Calculated properties

## cubic perovskite CaTiO₃
GGA-PBEsol results
volume: 11 Å^3/atom
measured: CaTiO3 (Pnma): volume 11.17 Å³/atom (diffraction)

## GeSiO₄ [C2]
PBE+D3 results
volume: 15 Å^3/atom